Formula, Symmetry, System, Functional, Remark, Result, measured
LuH2(BH4), Pban, -, r2SCAN+D4, -, atomic volume 8.0 Å³ per atom, -
orthorhombic LiTi2O4, Imma, -, r2SCAN+U, -, largest atomic magnetic moment 0.52 Bohr magnetons; saturation magnetic polarisation J_s 0.00 T; energy by which FM order is favored over the best competing order -6 meV per magnetic atom, -
trigonal NaCuNiF6, P312, -, r2SCAN+U, -, ρ_calc 3.90 g/cm3; ΔE vs. competing phases -5 meV per atom, -
orthorhombic U3Ir4Ge4, Immm, -, r²SCAN, -, ΔH_f -0.68 eV per atom, -
orthorhombic ZnWTeO6, I222, -, r²SCAN, -, shear modulus G 16.6 GPa; elastic modulus 43 GPa, -
TlCu3Se2, P-3m1, -, HSE, -, computed bandgap 1.69 eV, -
AgSrO2, C2/m, -, r²SCAN, -, net spin moment 0.00 Bohr magnetons per atom, -
cubic FeCo2Zn, Fm-3m, -, r²SCAN, -, net spin moment 1.39 Bohr magnetons per atom, -
triclinic MnCr2O8, P-1, element: Li, r2SCAN+U, -, computed bandgap of the Li-filled structure 1.24 eV, -
tetragonal Fe2GeO5, I4_1/amd, -, r²SCAN, -, net spin moment 0.00 Bohr magnetons per atom, -
LiNi6CoO8, Fm-3m, -, r2SCAN+U, -, atomic volume 8.9 Å³ per atom, -
tetragonal Cs2AgCuF6, P4_2/mnm, -, r²SCAN, -, ΔH_f -2.23 eV per atom, -
blossite (copper divanadate), -, -, r²SCAN, -, ρ_calc 4.03 g/cm3; ΔE vs. competing phases 8 meV per atom; atomization energy per atom 5.25 eV per atom, "density 3.969 g/cm³ (α, single crystal, measured density)"
rhombohedral Mn4O7, R-3, -, r2SCAN+U, -, ρ_calc 4.48 g/cm3; ΔE vs. competing phases 29 meV per atom, -
orthorhombic Pd3Ge, Pnma, -, the RPA on formation and cohesion (on PBEsol's orbitals), -, cohesive energy in the random-phase approximation 4.03 eV per atom; ACFDT-RPA formation energy -0.46 eV per atom, -
double perovskite Ba2MgWO6, Fm-3m, -, r²SCAN, -, shear modulus G 82 GPa; elastic modulus 205 GPa, -
BiPtSe, P213, -, r²SCAN, -, bulk elastic modulus 101 GPa, -
orthorhombic Ca3MnO4, Cmc2_1, -, r2SCAN+rVV10, -, atomic volume 13.4 Å³ per atom, -
Hg2NiWO6, Imm2, -, r²SCAN, -, ρ_calc 9.38 g/cm3; ΔE vs. competing phases 142 meV per atom; atomization energy per atom 4.27 eV per atom, -
Te4Se5, C2, -, r2SCAN+rVV10, -, ρ_calc 5.59 g/cm3; ΔE vs. competing phases 0 meV per atom; atomization energy per atom 2.61 eV per atom, -
orthorhombic Os3Ga2B2, Cmmm, -, GGA-PBE, -, ΔH_f 0.15 eV per atom, -
Cs3CuFeO4, C2/c, -, r²SCAN, -, atomic volume 20.6 Å³ per atom, -
monoclinic FeCrS3, C2/m, -, r²SCAN, -, ρ_calc 3.65 g/cm3; ΔE vs. competing phases 72 meV per atom; atomization energy per atom 4.14 eV per atom, -
tetragonal KNi2BiTe, I4mm, -, r2SCAN+rVV10, the magnetic order is undecided, largest atomic magnetic moment 0.50 Bohr magnetons; saturation magnetic polarisation J_s 0.11 T; absolute spin polarisation at the Fermi level 3 %; energy by which FM order is favored over the best competing order 3 meV per magnetic atom, -
Cd3As2, I-42d, -, r2SCAN+rVV10, -, bulk elastic modulus 53 GPa, "Cd3As2 (tetragonal phase I, I41/acd): bulk modulus 54 GPa (300 K, high-pressure powder XRD)"
cubic CaTm2O4, Fd-3m, -, r2SCAN+rVV10, -, ΔH_f -3.79 eV per atom, -
monoclinic HfTi2O6, C2/m, -, r2SCANh, -, ΔH_f -3.44 eV per atom, -
triclinic Li7Cd4Al2P7, P1, -, HSE, -, computed bandgap 2.07 eV, -
hexagonal CsRbCd2I6, P6_3/mmc, -, HSE, -, computed smallest valence-to-conduction band separation at the same k-point 1.94 eV, -
cubic elemental phosphorus, Pm-3m, -, r2SCAN+rVV10, -, atomic volume 14.4 Å³ per atom, "P (Cmce): volume 19.03 Å³/atom (293 K, diffraction)"
Cs3TaTe4, I-43m, -, HSE, -, computed bandgap 2.25 eV, -
orthorhombic NaSr2YSe4, Cmmm, -, r²SCAN, -, ΔH_f -2.16 eV per atom, -